DFT results

compound  space group  method  average volume per atom [Å^3/atom]  experiment
RhTh3Te2  C2/m  r2SCAN+rVV10  30.2  -
Ni$_{2}$GdO$_{4}$  Fd-3m  r2SCAN+U  11.9  -
Cd$_{2}$Au  P6$_{3}$/mmc  r2SCAN  19.7  -
RhAgK$_{2}$Cl$_{6}$  P-3m1  r2SCAN+rVV10  26.2  -
In$_{2}$Ti$_{5}$Sb  I4/mcm  r2SCAN  19.2  -
MoSc$_{2}$O$_{6}$  P321  r2SCANh  11.5  -
Bi$_{3}$Sr$_{5}$O  I4/mcm  r2SCAN+rVV10  33.1  -
SnTi$_{2}$N  P6$_{3}$/mmc  r2SCAN  14.5  -
AgCuZnSiTe4  I-4  HSE06  28.4  -
Nb$_{2}$ScO$_{6}$  P2$_{1}$/c  r2SCAN  11.9  -
Al$_{5}$Sr$_{2}$Li$_{5}$  Pmmm  r2SCAN+rVV10  21.0  -
NbCuCs$_{2}$Te$_{4}$  Fddd  r2SCAN+rVV10  38.7  -
wurtzite-stannite MgCu$_{2}$SiS$_{4}$  -  r2SCANh  18.7  volume 18.83 Å³/atom (293 K, diffraction)
cubic CsPbF3  Pm-3m  r2SCAN+rVV10  22.1  volume 22.12 Å³/atom (diffraction)
LaLuP$_{2}$O$_{8}$  I-4m2  HSE06  12.7  -
AuK$_{3}$Te  Cmcm  r2SCAN  39.9  -
TaRuO$_{4}$  I4$_{1}$md  r2SCAN  11.2  -
WTa$_{3}$  Immm  r2SCAN  17.4  -
Ba$_{2}$S$_{3}$  I4$_{1}$md  r2SCAN+rVV10  28.5  -
Ir$_{5}$La$_{7}$  C2/m  r2SCAN  28.0  -
Pt$_{2}$YGe  Pnma  r2SCAN  18.2  -
Mo$_{3}$Cr$_{2}$LiO$_{12}$  P-1  r2SCAN+U  13.7  -
OsCs$_{3}$O$_{4}$  I4/mmm  r2SCAN  23.2  -
Bi$_{3}$Ba$_{5}$O  I4/mcm  HSE06  39.0  -